Calculated properties

[DFT-r2SCAN] As1 F4 Rb1 (space group C2): highest Gamma-point phonon wavenumber of the calculated cell = 647.1 cm^-1
[DFT-HSE06] ordered Cd0.25Zn0.75Se (space group R3m), (11-20) plane strained biaxially by +1.2%: (11-20) out-of-plane strain = -0.915 %
[DFT-r2SCAN] Ca2 O4 Sn1 (space group I4/mmm): volume = 13.8 Å³ per atom; vs experiment: Ca2 O4 Sn1 (Pbam): volume = 13.02 Å³/atom (diffraction)
[DFT-PBEsol] Ag1 La1 Mo2 O8 (space group I-4): total (electronic + ionic) dielectric constant = 14.2
[DFT-HSE06] Ta4NiIr7 (space group C2/m): calculated bandgap = 0.00 eV
[r²SCAN+rVV10] LaCN2Br (space group P21/m): calculated bandgap = 3.62 eV
[DFT-PBEsol] ordered Rb1.5K0.5S (space group P-4m2): elastic stiffness constant C33 = 32.42 GPa, elastic stiffness constant C44 = 6.90 GPa, Poisson's ratio (Hill) = 0.303, speed of sound (longitudinal, polycrystalline) = 3.276 km s⁻¹, transverse acoustic velocity vT in polycrystalline form = 1.741 km s⁻¹, Debye temperature (elastic) = 174.4 K
[PET-MAD-S 1.6 (machine-learned potential)] wurtzite BeTe: volume = 22.7 Å³ per atom